First-principles data

## MnFe3Si4 (R3), -1.6% biaxial strain in the (0001) plane
GGA-PBEsol results
remark: doubtful: the smearing may have much effect on the result
max. atomic spin moment ms: 0.469 Bohr magnetons

## C12H11Cl3CoN6 (P-1), at 3 GPa
DFT-LDA results
max. atomic spin moment ms: 2.277 Bohr magnetons

## CoTeMoO₆ (P2₁2₁2, #18)
rVV10 results
remark: not the ground state
max. atomic spin moment ms: 2.557 Bohr magnetons
observed: ordered moment = 3.13 μB (for Co, 10 K, powder neutron diffraction)

## Sn₄VS₁₀ (P3̄m1, #164)
HSE results
max. atomic spin moment ms: 1.218 Bohr magnetons

## Sn₇Fe₇F₃₄ (C2/m, #12), on the lattice of Fe7Pb7F34
PBEsol0 results
remark: doubtful: the cell isn't fully relaxed
max. atomic spin moment ms: 4.202 Bohr magnetons

## Ru₂LuLaO₆ (R3, #146)
HSE03 results
max. atomic spin moment ms: 0.848 Bohr magnetons

## Ba3HfMn2O9 (P-3m1), +3% shear strain between [0001] and [11-20]
TASK results
max. atomic spin moment ms: 3.081 Bohr magnetons

## Ni₂VSe₆ (C2/m, #12)
HSE12s results
max. atomic spin moment ms: 1.845 Bohr magnetons